[r2SCAN] epsilon-indium(II) selenide, 2D form, layer count 2: calculated lowest direct band-gap energy E_dir = 1.480 eV [experiment: InSe (P-6m2): optical gap 1.9 eV (film, 2 layers, 300 K, photoluminescence)]
[PBE] α-lithium metaaluminate(11-20) [R-3m], d_slab = 5.6 Å: calculated lowest direct band-gap energy E_dir = 3.497 eV
[HSE06] indium(III) phosphide, slab model of the (110) surface, ~8 Å thick, outermost P replaced by N (remark: doubtful: the step to a band edge, which was taken from another method's bands, may not hold here): calculated lowest direct band-gap energy E_dir = 0.580 eV
[PBE] ordered Ge0.5Si0.5O2(110) [C222_1], d_slab = 10.2 Å: calculated lowest direct band-gap energy E_dir = 4.013 eV